{"compound": "PrPd2Hg4Tl3", "space_group": "I-4m2", "method": "PBEsol, Reuss's bound at 300 K", "B_R (300 K, PBEsol) [GPa]": 63.1}
{"compound": "KAcThTe4S2", "space_group": "#107", "method": "r²SCAN+rVV10", "bandwidth of hyperbolic dispersion [eV]": 2.14, "C* value in CIELAB colour space": 26, "color coordinate L*": 76, "CIELAB a*": -2, "b* (yellowness/blueness)": 26, "smallest principal value of ħω_p [eV]": 0.15}
{"compound": "intermetallic LaYbIn4", "space_group": "#187", "method": "DFT-PBE", "ρ [g/cm3]": 7.71, "energy relative to the most stable decomposition products [meV per atom]": 18, "cohesive energy of the solid [eV atom⁻¹]": 3.00, "N(E_F) [per eV per atom]": 0.51}
{"compound": "alpha-CsReO4", "space_group": "I41/amd", "method": "DFT-HSE06", "theoretical lowest direct bandgap [eV]": 5.89}
{"compound": "KCu2S2", "space_group": "P42/m", "method": "r²SCAN+rVV10", "smallest principal value of ħω_p [eV]": 0.35, "solar absorptance of a flat surface [%]": 72, "plasmonic FOM (−Re ε/Im ε) at 1064 nm": 1.19, "reflectance R at λ = 1064 nm [%]": 43, "visible light transmission (VLT) at 10 nm film thickness [%]": 88, "reflectance difference between polarizations at 1064 nm [points]": 76}
{"compound": "Na2CdZnF6 (sodium cadmium zinc fluoride)", "space_group": "#14", "method": "DFT-r2SCAN", "E_form [eV atom⁻¹]": -2.7}
{"compound": "RbRu2P2 (rubidium ruthenium phosphide)", "space_group": "#139", "method": "DFT-r2SCAN", "room-temperature resistivity [μΩ cm]": 23}
{"compound": "Pr3TiSb5 (praseodymium titanium antimonide)", "space_group": "#193", "method": "r²SCAN+rVV10", "remark": "4f moments left out", "magnetic moment [μ_B/atom]": 0.0}
{"compound": "copper thiophosphate (Cu3PS4)", "space_group": "#31", "method": "r²SCAN+rVV10", "magnetic moment [μ_B/atom]": 0.0}
{"compound": "NaTa(BO3)2", "space_group": "#148", "method": "DFT-r2SCAN", "magnetic moment [μ_B/atom]": 0.0}
{"compound": "KNa2BP2", "space_group": "#12", "method": "DD-RSH-CAM", "theoretical minimum direct energy gap less the fundamental gap with the dielectric-dependent range-separated hybrid DD-RSH-CAM [eV]": 0.31}
{"compound": "K2HfO3 (potassium hafnium oxide)", "space_group": "#63", "method": "r²SCAN, of the electrons alone, at long wavelengths", "index of refraction": 1.693, "optical birefringence": 0.097}
{"compound": "half-Heusler MnNiSb", "space_group": "F-43m", "method": "DFT-r2SCAN", "ρ [g/cm3]": 7.65, "energy relative to the most stable decomposition products [meV per atom]": -120, "cohesive energy of the solid [eV atom⁻¹]": 3.86, "N(E_F) [per eV per atom]": 0.29, "experiment": "density 7530 kg/m³ (C1_b half-Heusler)"}
{"compound": "Pd2PtH2 (palladium platinum hydride)", "space_group": "#36", "method": "DFT-r2SCAN", "theoretical bandgap energy [eV]": 0.0}
{"compound": "CaRhH3 (calcium rhodium hydride)", "space_group": "#221", "method": "r²SCAN with the coupling to phonons", "Sommerfeld constant γ from r2SCAN [mJ/(mol K²)]": 2.29}
{"compound": "γ-NH4I", "method": "DD-r²SCANH with spin-orbit coupling", "minimum direct energy gap less the fundamental gap with the dielectric-dependent hybrid DD-r²SCANH [eV]": 0.00}
{"compound": "barium hexafluoroplumbate (BaPbF6)", "space_group": "#2", "method": "r²SCAN+rVV10", "cell volume per atom [A^3/atom]": 15, "experiment": "BaPbF6 (R-3m): volume 15.08 Å³/atom (diffraction)"}
{"compound": "LiSnSb (lithium tin antimonide)", "space_group": "#129", "method": "DFT-r2SCAN", "energy relative to the most stable decomposition products [meV per atom]": 61, "N(E_F) [per eV per atom]": 0.04}
{"compound": "ZnP2S3", "space_group": "#2", "method": "an independent-particle absorption spectrum (r²SCAN+rVV10, shifted to HSE06's gap)", "refractive-index anisotropy at 589 nm": 0.434, "n at 589 nm": 2.62, "theoretical energy of the absorption threshold above the fundamental gap [eV]": 0.07}
{"compound": "NaBOB (NaBC4O8)", "space_group": "#121", "method": "G₀W₀@r²SCAN", "offset of the lowest direct bandgap above the fundamental bandgap in one-shot GW before excitonic corrections [eV]": 0.14}
{"compound": "barium cyanamide (BaCN2)", "space_group": "#140", "method": "DFT-r2SCAN", "ρ [g/cm3]": 4.51, "energy relative to the most stable decomposition products [meV per atom]": -438, "cohesive energy of the solid [eV atom⁻¹]": 5.75, "experiment": "BaCN2 (orthorhombic, Pn21a or Pnma): density 3.11 g/cm³ (single crystal, X-ray density, X-ray diffraction)"}
{"compound": "Ca3MgTiN4 (calcium magnesium titanium nitride)", "space_group": "#2", "method": "DFT-r2SCAN", "ρ [g/cm3]": 3.15, "energy relative to the most stable decomposition products [meV per atom]": 11, "cohesive energy of the solid [eV atom⁻¹]": 4.84}
{"compound": "NaSi2BO6", "space_group": "#96", "method": "DFT-r2SCAN", "theoretical lowest direct bandgap [eV]": 5.57}
{"compound": "CsSn2F5 (cesium tin fluoride)", "space_group": "#44", "method": "r²SCAN+rVV10", "ρ [g/cm3]": 4.98, "energy relative to the most stable decomposition products [meV per atom]": 29, "cohesive energy of the solid [eV atom⁻¹]": 4.13}